Calculated properties

Task: estimate the PET-MAD-S 1.6 (machine-learned potential) result for ZrNbN<sub>2</sub> (No. 156) (under +2.25% shear between [11-20] and [1-100]).
Answer: energy relative to the unstrained cell 1.886 meV/atom and shear stress 2.369 GPa

Q: What does DFT (PBEsol) give for ordered Sn<sub>0.5</sub>Ge<sub>1.5</sub>SiN<sub>4</sub> (No. 6)?
A: The mean electron effective mass is 0.31 electron masses.

Q: What does HSE06@PBE give for ordered CaMo<sub>0.5</sub>W<sub>0.5</sub>O<sub>4</sub> (No. 82)?
A: The calculated band gap is 5.44 eV.

Task: estimate the PBE+D3(BJ) result for HfSSe (No. 10) ((100) in-plane biaxial strain of +2.25%) (remark: without LO-TO splitting).
Answer: highest zone-center phonon frequency 302 cm⁻¹

Task: estimate the PBE0@PBE result for KBBF (KBe<sub>2</sub>BO<sub>3</sub>F<sub>2</sub>) (No. 155) ((0001) in-plane biaxial strain of -1.5%).
Answer: calculated smallest direct gap 8.477 eV
In the lab, unstrained KBe2BO3F2 (R32) shows an optical gap of 8.43 eV (UV absorption edge).

Q: What does MACE-MPA-0 (machine-learned potential) give for NbNiAl<sub>2</sub> (No. 119) ((001) in-plane biaxial strain of +1.5%)?
A: The volume is 15.1 Å³ per atom.

Task: estimate the GFN1-xTB (tight binding) result for hcp Rh (No. 194) (at a pressure of 3 GPa).
Answer: lowest optical phonon at the zone centre (negative if imaginary) 95.70 cm⁻¹

Q: What does HSE06@PBE give for CdMgZn2Te4 (Pmm2) (+4.5% uniaxial strain along [010], other dimensions held)?
A: The calculated band gap is 1.58 eV.

Q: What does DFT (r2SCAN) give for WVN<sub>2</sub> (No. 164)?
A: The calculated band gap is 0.00 eV.

Task: estimate the DFT (PBEsol) result for RuNiGe2 (Pmn21) (-1% biaxial strain in the (010) plane).
Answer: calculated band gap 0.00 eV

Q: What does PBE+D3(BJ) give for MgZnNI (No. 160) (at a pressure of 16 GPa)?
A: The volume is 14.3 Å³ per atom.

Q: What does PET-MAD-S 1.6 (machine-learned potential) give for GeBi2S2Te2 (I-4m2) (at 6 GPa)?
A: The volume is 25.6 Å³ per atom.

Task: estimate the SevenNet-0 (machine-learned potential) result for AgThCuS<sub>3</sub> (No. 63).
Answer: formation energy -1.00 eV per atom

Task: estimate the PBE+D3(BJ) result for Zn<sub>3</sub>S<sub>2</sub>Se (No. 156) ((11-20) in-plane biaxial strain of -2.4%).
Answer: mean electron effective mass 0.15 electron masses

Task: estimate the DFT (PBEsol) result for ordered MgGe<sub>0.5</sub>Si<sub>0.5</sub>N<sub>2</sub> (No. 7) (+1.6% axial strain in the [100] direction).
Answer: mean electron effective mass 0.30 electron masses

Q: What does WC give for Co<sub>2</sub>Pt<sub>2</sub>PdNi (No. 12)?
A: The net magnetic moment is 0.93 μB per atom.